Computed values

Task: estimate the rSCAN result for a sheet of PtO2 (remark: without LO-TO splitting).
Answer: ω$_{max}$(Γ) 589 cm-1

Task: estimate the SevenNet-0 (machine-learned potential) result for Hf1 N4 Ti3 in P4/mmm (ε$_{biax}$ = +1% in the (001) plane, all other strains zero).
Answer: strain energy per atom 4.758 meV/atom and average in-plane stress (tensile positive) 7.258 GPa

Q: What does PBEsol give for bcc Li?
A: The cell volume per atom is 20.3 Å3/atom.
Experiment gives it a volume of 21.63 Å³/atom (293 K, diffraction).

Task: estimate the rev-vdW-DF2 result for Ga4 S1 Se3 in P3m1 (+1.2% [11$\bar{2}$0]/[0001] shear strain).
Answer: hole effective mass (harmonic mean over directions) 0.240 m_e, strain energy per atom 0.092 meV/atom and σ$_{shear}$ 0.112 GPa

Task: estimate the PBEsol result for Al2 Co1 Ru1 in I4/mmm (under uniaxial strain of +2% in the [100] direction).
Answer: cell volume per atom 12.4 Å3/atom

Q: What does PBE give for CsCl-type LaZn in Pm$\bar{3}$m (ε$_{biax}$ = -2% in the (111) plane)?
A: The lattice constant a is 3.726 Å, the volumetric mass density is 6.562 g/cc, the mean nearest-neighbor separation is 3.204 Å, the min. Zn–1NN distance is 3.204 Å, the largest Zn–ligand distance in the first coordination shell is 3.294 Å and the lattice strain perpendicular to the (111) planes is 1.123 %.
Experiment gives unstrained LaZn (B2, Pm-3m) a = 3.76 Å.

Q: What does PBE give for InGaAs2 in P3m1?
A: The lattice constant a is 4.210 Å, the lattice constant c is 13.91 Å, the volumetric mass density is 5.202 g/cc, the mean nearest-neighbor separation is 2.558 Å, the min. As–1NN distance is 2.504 Å and the largest As–ligand distance in the first coordination shell is 2.676 Å.

Q: What does r²SCAN give for Ga1 In1 N4 Sc2 in I$\bar{4}$m2 (+4.5% [100]/[001] shear strain)?
A: The calculated VBM–CBM gap is 1.91 eV.